Simulation summary

VCo (No. 221) by r2SCAN → heat of formation -0.2 eV per atom
Zn2GeTe4 (No. 82) by r2SCAN+rVV10 → heat of formation -0.3 eV per atom
ZrCu2Si2 (No. 139) by r2SCAN → heat of formation -0.5 eV per atom
HeCo12Al38 (No. 8), nonmagnetic calculation by r2SCAN → heat of formation -0.3 eV per atom
PdSiSe3 (No. 12) by r2SCAN+rVV10 → heat of formation -0.5 eV per atom
Sc3CO2 (Immm) by r2SCAN → heat of formation -2.6 eV per atom
Cu2Al2Se3S (C2) by B3LYP → heat of formation -1.0 eV per atom
MgTaPd6 (No. 123) by r2SCAN → heat of formation -0.5 eV per atom
TcAg8Ge7Si8P24 (No. 8) by r2SCAN → heat of formation -0.1 eV per atom
TlSe-type InGaTe2 (I4/mcm) by r2SCAN → heat of formation -0.4 eV per atom
MnVO3-II by HSE06 → heat of formation -2.3 eV per atom
Ca2RuO4 (dicalcium ruthenate) (No. 61) by HSE06 → heat of formation -2.2 eV per atom
BaPb3 (No. 194) by r2SCAN → heat of formation -0.5 eV per atom; vs experimental value: BaPb3 (R-3m): formation enthalpy = -176 kJ/mol, or -0.456 eV/atom
ThGa2 (No. 191) by r2SCAN+rVV10 → heat of formation -0.7 eV per atom; vs experimental value: ThGa2 (I41/amd): formation enthalpy = -165.3 kJ/mol (298.15 K, high-temperature gallium solution calorimetry)
K4Zr5O12 (No. 164) by r2SCAN → heat of formation -3.2 eV per atom
HfWO4 (Cmmm) by r2SCAN+rVV10 → heat of formation -2.8 eV per atom
ZrPd3Si3 (Cmcm) by r2SCAN → heat of formation -0.7 eV per atom
Ta3MoS8 (Cm) by r2SCAN+rVV10 → heat of formation -1.1 eV per atom
Nb4CoSi (No. 124) by PBEsol → heat of formation -0.4 eV per atom
CuI3 (P2/c) by r2SCAN+rVV10 → heat of formation -0.1 eV per atom
BaAg2Ge2 (No. 139) by r2SCAN+rVV10 → heat of formation -0.4 eV per atom
Lu12Sb3PO28 (No. 12) by r2SCANh → heat of formation -3.3 eV per atom
δ-strontium metasilicate by r2SCAN → heat of formation -3.3 eV per atom; vs experimental value: SrSiO3 (C2/c): formation enthalpy = -371.2 kcal/mol, or -3.219 eV/atom (single crystal, 298 K)
TiSnO4 (No. 65) by r2SCAN+U → heat of formation -2.6 eV per atom
TiNb4C4 (No. 12) by r2SCAN → heat of formation -0.8 eV per atom
CuHg2Te3 (No. 44) by r2SCAN → heat of formation -0.1 eV per atom
TaVO5 (No. 62) by r2SCAN+U → heat of formation -2.8 eV per atom
BaTa2O6 (P-31m) by HSEsol → heat of formation -3.2 eV per atom
Mn3Co4Ge6 (No. 35) by r2SCAN → heat of formation -0.1 eV per atom
FeCoP (Pnma) by r2SCAN → heat of formation -0.4 eV per atom
inverse perovskite Ba3PbO by r2SCAN → heat of formation -1.6 eV per atom
Hf16Mo16C33 (R3m), no spin by r2SCAN → heat of formation -0.4 eV per atom